DFT results

Compound & Symmetry & Method & Remark & Result & expt. \\
\hline
NaPd₂S₃ & P-3m1, no. 164 & r²SCAN+rVV10 & - & net spin moment 0.00 μB/atom & - \\
sodium aurate & Cmcm, no. 63 & r2SCAN & - & formation energy -0.85 eV/atom & - \\
Ac₃Cu₃Sb₄ & I-43d, no. 220 & r2SCAN & - & formation energy -0.90 eV/atom & - \\
BST50 & Cm, no. 8 & HSE06 & - & low-frequency dielectric constant 62.6 & Ba0.5Sr0.5TiO3 (alloy, Pm-3m): static permittivity = 1164 (ceramic, 298 K) \\
cesium azide & C2/m, no. 12 & r2SCAN & - & electronic contribution to the dielectric constant 2.74 & - \\
RaGaSiH & P3m1, no. 156 & r2SCAN & - & maximum phonon frequency ω_max at the Gamma point (no NAC) 1210 1/cm; fraction of the total IR intensity in the strongest line 45 %; IR intensity of the strongest mode 3747 km/mol per formula unit; summed intensity of all IR-active modes per unit volume 94.96 km/mol per Å³ & - \\
LiIn₂P₂ & R-3m, no. 166 & r2SCAN & - & net spin moment 0.00 μB/atom & - \\
Y₂Ga₂I & P6₃/mmc, no. 194 & r²SCAN+rVV10 & - & cell volume per atom 24.4 Å³ per atom & - \\
germania & I4₁/amd, no. 141 & r2SCAN & - & electron density-of-states effective mass 0.295 m_0; smallest principal value of the conduction-band effective mass tensor 0.289 m_0; electron effective mass in the heaviest direction 0.322 m_0; min[E_CB2(k) − E_CB1(k)] for k near the CBM 3.20 eV; m*_DOS,h 9.361 m_0; lowest hole effective mass in any crystal direction 2.192 m_0 & - \\
KCu₄S₃ & P4/mmm, no. 123 & r²SCAN+rVV10, from the optical spectrum & - & plasma frequency of the Drude term 2.23 eV & - \\
NaSc₄P₄ & P4/nmm, no. 129 & a learned potential, quasi-harmonic to first order, on a structure that the potential relaxed and DFT didn't & - & MLIP-predicted CLTE at T = 300 K, averaged over the three axes 11.5 10⁻⁶/K; linear thermal expansivity α averaged over 300–1000 K with a machine-learned force field 12.4 10⁻⁶/K; Grüneisen γ (300 K, ML potential) 1.07; thermal pressure coefficient at 300 K from a machine-learning potential 1.89 MPa/K; MLIP-predicted coefficient of thermal expansion αa at 300 K 9.0 10⁻⁶/K; coefficient of thermal expansion in the b direction at 300 K calculated with a machine learning interatomic potential 9.0 10⁻⁶/K & - \\
Mo₅Si₆ & I4/mmm, no. 139 & r2SCAN & - & net spin moment 0.00 μB/atom & - \\
RuSbAs & Pmn2₁, no. 31 & r2SCAN & - & cell volume per atom 19.1 Å³ per atom & - \\
rubidium tantalate & R3m, no. 160 & HSE06 & - & calculated direct band gap 4.51 eV; bandgap calculated with spin–orbit coupling (SOC) 3.78 eV & - \\
Cs3Mn2GeCl9 & R3m & r²SCAN+rVV10 & or more & electron effective mass in the heaviest direction 50 m_0; maximum eigenvalue of the hole effective-mass tensor 50 m_0 & - \\
chalcopyrite CdGeAs2 & I-42d & HSE06 & - & calculated direct band gap 0.52 eV & band gap = 0.57 eV \\
K₂Pb₂O₃ & R32, no. 155 & an optimally tuned hybrid (PBE-based) & - & optimally tuned short-range exact-exchange fraction 23.5 %; quadratic spread of the Wannier function used to tune the functional 4.59 Å² & - \\
NaCuS₄ & P2/m, no. 10 & r²SCAN, from the optical spectrum & - & plasma frequency of the Drude term 3.99 eV & - \\
Nb₂N₃ & P-4m2, no. 115 & r²SCAN, from the optical spectrum & - & plasma frequency of the Drude term 3.71 eV & - \\
indium(III) bromide & R-3c, no. 167 & r²SCAN+rVV10 & - & density 5.10 g cm⁻³; E_hull (compound itself excluded from the hull) 80 meV per atom; atomisation energy per atom 2.70 eV/atom & InBr3 (C2/m): cohesive energy = 2.59 eV per atom (heats of formation); InBr3 (monoclinic, C2/m): density = 4.74 g/cm³ \\
ErPO4 & Cmcm & PBEsol, harmonic & - & lowest zone-centre optic phonon wavenumber calculated with PBEsol (negative when imaginary) 55 1/cm; GGA-PBEsol frequency of the top Gamma-point phonon excluding the LO shift 1072 1/cm; lowest cell-doubling zone-boundary phonon frequency from PBEsol (imaginary frequencies given as negative) 41 1/cm; PBEsol minimum phonon frequency ω_min (negative if imaginary, otherwise set to 0) 0 1/cm; maximum phonon frequency (PBEsol) 1163 1/cm; average phonon frequency (PBEsol) 466 1/cm & ErPO4 (I41/amd): highest zone-centre phonon = 1060 cm⁻¹ (single crystal, 295 K, polarised Raman scattering) \\
CdAlF₅ & Immm, no. 71 & r²SCAN+rVV10 & - & formation energy -3.28 eV/atom & - \\
Sc2GeB2 & P-6m2 & PBEsol & - & logarithmically averaged phonon energy ħω_log 12.0 meV; London magnetic penetration depth of the defect-free crystal 54 nm; coherence length ξ of the defect-free superconductor 84 nm; spread of SC gap Δ(k) over the FS 157 %; λ × mean-squared phonon energy 659 meV² & - \\
MgHg₂Cd₂Te₅ & I-4m2, no. 119 & r2SCAN & - & low-frequency dielectric constant 13.8 & - \\